Computed values

Task: estimate the r2SCAN result for Bi2Cr4O11 in C2/m.
Answer: highest spin moment of any atom 2.330 Bohr magnetons

Q: What does PBE+U give for an atomically thin sheet of ZnCl₂?
A: The lowest q = 0 optical phonon frequency ν_opt (minus sign if imaginary) is 115.6 cm-1.

Task: estimate the PBEsol result for HfSrO₃ in #127 (uniaxial [110] strain of +1.5%).
Answer: average volume per atom 13.6 Å^3/atom

Task: estimate the HSE06@PBE result for In₂MgGeO₆ in #187 (pressurized to 8 GPa).
Answer: calculated lowest direct bandgap 2.136 eV

Q: What does GFN1-xTB (tight binding) give for SnSi₃CGe₃ in #8 ((001) in-plane biaxial strain of -0.75%)?
A: The average volume per atom is 20.0 Å^3/atom.

Task: estimate the PW91 result for Fe₃Pd₃CoMn in #25.
Answer: total magnetic moment per atom 1.88 μB/atom

Task: estimate the MACE-MPA-0 (machine-learned potential) result for Zr4Nb2N3 in C2/m.
Answer: K_0 202 GPa

Q: What does PBEsol give for Ba5Bi3 in P63/mcm (+2% uniaxial strain along [1-100])?
A: The average Poisson strain is -0.576 %.

Task: estimate the HSE06 result for MnRbCsH₆ in #216.
Answer: total magnetic moment per atom 0.33 μB/atom

Task: estimate the SevenNet-0 (machine-learned potential) result for Zn2InAl3O8 in R-3m.
Answer: formation energy -2.33 eV/atom

Task: estimate the PBE result for PtNi3Si4 in R3 (-1.5% biaxial strain in the (0001) plane).
Answer: average volume per atom 12.3 Å^3/atom

Q: What does MACE-MPA-0 (machine-learned potential) give for HCrO2 in Pnma?
A: The average volume per atom is 8.4 Å^3/atom.
Experimentally, HCrO2 (Pmn21) has a volume of 7.82 Å³/atom (diffraction).

Task: estimate the MS2 result for GaAlAg₂Se₄ in #82.
Answer: formation energy -0.51 eV/atom

Q: What does MACE-MPA-0 (machine-learned potential) give for Ni₂AsSb in #187 (uniaxial [112̄0] strain of +3%)?
A: The elastic strain energy is 5.453 meV per atom and the σ_uniaxial (tensile > 0) is 3.655 GPa.

Task: estimate the PBE result for β-Ga₂O₃ in #12 (remark: doubtful: it includes the strain energy of another functional's geometry).
Answer: formation energy -1.76 eV/atom
Experiment gives it a formation enthalpy of -1080 kJ/mol, or -2.24 eV/atom (298 K).

Q: What does PBEsol give for MoWSi₄ in #12 (uniaxial [100] strain of -2%)?
A: The average volume per atom is 13.2 Å^3/atom.